LiZrRhPb in F-43m, cubic | BEEF-vdW | conduction-band effective mass: 2.33 m_0
TiIrAgCu in F-43m, cubic | PBEsol (remark: doubtful: the cell is unstable against strain in DFT) | elastic tensor component C11: 167.9 GPa | elastic tensor component C12: 205.9 GPa | elastic tensor component C44: 86.64 GPa
Rb2AsPS4 in P1, triclinic | PBEsol | mean electronic dielectric constant ε_∞: 4.426 | directionally averaged long-wavelength refractive index: 2.104
NiAs-type BaO in P63/mmc, +1% biaxial strain in the (10-10) plane | PBEsol | volume per atom: 20 Å³/atom
beryllium peroxide (BeO2) in Pa-3, cubic, +1% biaxial strain in the (001) plane | HSE06+BSE | E_b (lowest direct exciton): 1.905 eV | n(589 nm) with excitonic effects: 1.907
Ba2LuPO6 in Fm-3m, cubic | PBEsol | static k value: 21
L12 TaCo3 in Pm-3m, cubic, +1.6% biaxial strain in the (111) plane | PET-MAD-S 1.6 (machine-learned potential) | volume per atom: 12 Å³/atom; vs observed: unstrained TaCo3 (Pm-3m): volume = 12.36 Å³/atom (diffraction)
delafossite LaCuO2 in R-3m, rhombohedral, +1% uniaxial strain along [11-20] | PBEsol (remark: without LO-TO splitting) | highest Γ-point phonon frequency: 647 cm-1; vs observed: unstrained LaCuO2 (3-layer polytype, R-3m): highest zone-centre phonon = 652 cm⁻¹ (powder, Raman)
In2NSb in Pmc21, orthorhombic | MACE-MPA-0 (machine-learned potential) | volume per atom: 24 Å³/atom
zirconium germanate (ZrGeO4) in Cmmm, orthorhombic | PBEsol | lowest zone-centre optic mode frequency (negative when imaginary): 122.6 cm-1 | mean electronic dielectric constant ε_∞: 4.935 | directionally averaged long-wavelength refractive index: 2.221
GeSc2STe3 in R3m, rhombohedral, -1% biaxial strain in the (0001) plane | HSE06 | calculated energy gap: 0.0 eV
MgPb5SSe5 in P2/m, +1.5% biaxial strain in the (001) plane | GLLB-SC | calculated energy gap: 1.0 eV
B3AlP3As in Pmm2, orthorhombic | PET-OMat-S (machine-learned potential) | formation energy: -0.2 eV atom⁻¹
Al3N2P in I-4m2, tetragonal | PET-OMAD-S (machine-learned potential) (remark: without LO-TO splitting) | highest Γ-point phonon frequency: 635 cm-1
CuMnAs in P4/nmm, tetragonal, -3% biaxial strain in the (001) plane, other dimensions held | MS-B86bl (remark: not the ground state) | calculated energy gap: 0.0 eV
ScTiRh in P-62m | PET-OMAD-S (machine-learned potential) | K_0: 119 GPa
Cs2SnGeF2Br4 in Pm, monoclinic | WC | formation energy: -1.7 eV atom⁻¹
ZrSe in P4/nmm, tetragonal | PBEsol (remark: without LO-TO splitting) | highest Γ-point phonon frequency: 219 cm-1
TaPtCuAl in F-43m, cubic | MACE-MPA-0 (machine-learned potential) | volume per atom: 15 Å³/atom
CdBe2S2Se in Imm2, +1.6% uniaxial strain along [100] | r2SCAN (remark: without LO-TO splitting) | highest Γ-point phonon frequency: 557 cm-1
rubidium silver bismuth chloride (Rb2AgBiCl6) in Fm-3m, cubic | PET-OMAD-S (machine-learned potential) | formation energy: -1.3 eV atom⁻¹
Cs3KLi2P2 in Pm | r2SCAN | volume per atom: 34 Å³/atom
CsKIn2Cl6 in R3, rhombohedral | PBEsol | mean electronic dielectric constant ε_∞: 3.784 | directionally averaged long-wavelength refractive index: 1.945
Sr3CaS4 in Cmmm | PBEsol | formation energy: -2.2 eV atom⁻¹
Hf6NiGe2 in P-62m, hexagonal, +0.5% uniaxial strain along [0001] | PET-OMAD-S (machine-learned potential) | volume per atom: 19 Å³/atom
NbW3 in Immm, orthorhombic, at 2 GPa | rev-vdW-DF2 | volume per atom: 16 Å³/atom
Ti4TaC4 in I4/m, tetragonal | r2SCAN+SOC | density of electronic states g(E) within roughly 0.2 eV on either side of the Fermi level: 0.401 states/eV per atom
YNi2Zn4 in I4/mmm, tetragonal | r2SCAN | lattice parameter along the a axis: 6.374 angstrom | lattice constant c: 4.986 angstrom | D_calc: 7.670 g cm⁻³ | average nearest-neighbour interatomic distance: 2.515 angstrom
Cs2PbBrI3 in Immm, orthorhombic, +0.8% biaxial strain in the (001) plane | r2SCAN (remark: without LO-TO splitting) | highest Γ-point phonon frequency: 91 cm-1
2H-WS2 in P63/mmc, +1.12% shear strain between [11-20] and [0001] | BEEF-vdW (remark: without LO-TO splitting) | highest Γ-point phonon frequency: 426 cm-1; vs observed: unstrained WS2 (P63/mmc): highest zone-centre phonon = 438.3 cm⁻¹ (powder, 300 K, infrared reflectance)
Y6AlGaSe4 in C2/m, monoclinic, +1.5% biaxial strain in the (001) plane | r2SCAN | lowest zone-centre optic mode frequency (negative when imaginary): 83.63 cm-1
Cd2Si2P3Sb in C2 | LDA | volume per atom: 22 Å³/atom